Task: estimate the r2SCAN+U result for BO4V2 (Fd-3m, #227).
Answer: ρ_calc 4.97 g/cm³ and density of states at the Fermi energy 0.10 per eV per atom

Task: estimate the r2SCAN+rVV10 result for cesium potassium telluride (CsKTe3) (Cmc21, #36).
Answer: V/N 41 Å3/atom

Task: estimate the DFT-r2SCAN result for rubidium sodium vanadium oxide (RbNaV2O6) (P-1, #2).
Answer: V/N 16 Å3/atom

Q: What does DFT-r2SCAN give for TiBe2 (Fd-3m)?
A: The max. atomic moment is 0.88 μB, the spontaneous magnetization is 0.44 T, the magnitude of the spin polarization at the Fermi level is 43 % and the energy of the lowest non-ferromagnetic order relative to the ferromagnetic state is 74 meV per magnetic atom.

Q: What does DD-r2SCANH with spin-orbit coupling give for Rh2O3 (P3m1)?
A: The calculated band gap E_g is 1.8 eV.
Experiment gives Rh2O3 (I, R-3c) a band gap of 1.4 eV.

Task: estimate the DFT-r2SCAN result for Ge2LiN3 (Cmc21, #36).
Answer: r2SCAN electronic dielectric constant 4.82

Q: What does DFT-r2SCAN give for ZnMn2Te4 (Fd-3m)?
A: The formation energy is -0.5 eV atom⁻¹.

Task: estimate the DFT-r2SCAN result for tetragonal CrB (I41/amd).
Answer: ρ_calc 6.33 g/cm³, crystal binding energy relative to isolated atoms 5.26 eV atom⁻¹ and density of states at the Fermi energy 0.47 per eV per atom
Measurements on it find a density of 6.14 g/cm³ (tetragonal).

Task: estimate the DFT-r2SCAN result for intermetallic Ca3PdIn3Ga2 (P-62m, #189).
Answer: ρ_calc 5.64 g/cm³, energy above the convex hull of competing phases 34 meV/atom, crystal binding energy relative to isolated atoms 3.20 eV atom⁻¹ and density of states at the Fermi energy 0.38 per eV per atom

Task: estimate the DFT-r2SCAN result for NbPtAl (Cmcm).
Answer: V/N 16 Å3/atom

Q: What does DFT-PBE give for BMnSi (Cmcm, #63) (no spin)?
A: The K_0 is 227 GPa.

Q: What does r2SCAN+U+rVV10 give for Rb2V2HCl5 (Amm2)?
A: The ρ_calc is 3.13 g/cm³ and the energy above the convex hull of competing phases is 23 meV/atom.

Q: What does DFT-r2SCAN give for CK4O3Te2 (P-6m2, #187)?
A: The formation energy is -1.5 eV atom⁻¹.

Q: What does DFT-r2SCAN give for Li4AgCl5 (I4/m)?
A: The ρ_calc is 2.89 g/cm³ and the crystal binding energy relative to isolated atoms is 3.33 eV atom⁻¹.

Q: What does DFT-HSE06 give for terbium scandium sulfide (Tb3ScS6) (C2, #5) (remark: 4f levels left out)?
A: The calculated band gap E_g is 2.5 eV.

Q: What does DFT-r2SCAN give for thorium nickel phosphide (ThNi2P2) (P4/nmm, #129)?
A: The shear modulus is 73 GPa and the modulus of elasticity is 191 GPa.

Task: estimate the DFT-PBE result for lutetium nickel boride (Lu2Ni6B) (Fm-3m, #225).
Answer: formation energy -0.5 eV atom⁻¹

Task: estimate the DFT-r2SCAN result for F3LiPr2S2 (Immm, #71).
Answer: ρ_calc 5.21 g/cm³ and energy above the convex hull of competing phases 108 meV/atom

Q: What does r2SCAN+rVV10 give for BaGa2Te4 (I-4)?
A: The ρ_calc is 5.17 g/cm³, the energy above the convex hull of competing phases is 62 meV/atom and the crystal binding energy relative to isolated atoms is 3.48 eV atom⁻¹.

Q: What does r2SCAN+U give for CrSbO3 (Pnma)?
A: The net magnetization μ_0M due to spin canting is 36.9 mT.

Task: estimate the r2SCAN+rVV10 result for iodine trichloride (P-1, #2).
Answer: ρ_calc 3.32 g/cm³, energy above the convex hull of competing phases 5 meV/atom and crystal binding energy relative to isolated atoms 1.70 eV atom⁻¹
Measurements on it find a density of 3.1 g/cm³.

Task: estimate the r2SCAN+rVV10 result for strontium copper oxychloride (I4/mmm, #139).
Answer: max. atomic moment 0.50 μB, spontaneous magnetization 0.00 T and energy of the lowest non-ferromagnetic order relative to the ferromagnetic state -78 meV per magnetic atom
In experiments on it, the ordered moment is 0.34 μB (for Cu, neutron diffraction).

Q: What does DFT-r2SCAN give for KCr2H6 (I41/amd)?
A: The formation energy is -0.1 eV atom⁻¹.

Q: What does r2SCAN+rVV10 give for Ti2N2ICl (P2/c)?
A: The calculated smallest direct bandgap minus fundamental bandgap of an isolated layer is 0.00 eV, the IP of the freestanding monolayer is 6.47 eV, the vacuum level difference across the freestanding monolayer is 0.00 eV, the calculated band gap increase from bulk to freestanding monolayer is 0.01 eV and the total magnetic moment per area of an isolated single layer is 0 μB per nm².

Q: What does DFT-r2SCAN give for intermetallic EuPtCd2 (Cmcm, #63)?
A: The formation energy is -0.7 eV atom⁻¹.

Q: What does DFT-r2SCAN give for iron palladium germanide (FePdGe2) (P21/m, #11)?
A: The magnetization M is 0.0 Bohr magnetons per atom.

Q: What does DFT-r2SCAN give for MnAu2 (I4/mmm)?
A: The formation energy is -0.3 eV atom⁻¹.

Q: What does DFT-r2SCAN give for potassium barium antimonide (KBaSb) (Pnma, #62)?
A: The magnetization M is 0.0 Bohr magnetons per atom.

Q: What does DFT-r2SCAN give for palladium antimonide (Pd2Sb) (P21/m, #11) (no spin)?
A: The ρ_calc is 10.53 g/cm³, the crystal binding energy relative to isolated atoms is 4.01 eV atom⁻¹ and the density of states at the Fermi energy is 0.434 per eV per atom.
When Pd2Sb (naldrettite, Cmc21) is measured, the density is 10.694 g/cm³ (calculated from X-ray cell).

Task: estimate the DFT-r2SCAN result for orthorhombic NiSiTi (Pnma, #62).
Answer: ρ_calc 5.75 g/cm³, energy above the convex hull of competing phases -83 meV/atom, crystal binding energy relative to isolated atoms 5.54 eV atom⁻¹ and density of states at the Fermi energy 0.118 per eV per atom

Task: estimate the DFT-r2SCAN result for rubidium aluminate (Cmce, #64).
Answer: ρ_calc 3.60 g/cm³ and energy above the convex hull of competing phases 41 meV/atom

Task: estimate the DFT-r2SCAN result for intermetallic VNiOs2 (Cmcm, #63).
Answer: ρ_calc 15.86 g/cm³, crystal binding energy relative to isolated atoms 6.60 eV atom⁻¹ and density of states at the Fermi energy 0.46 per eV per atom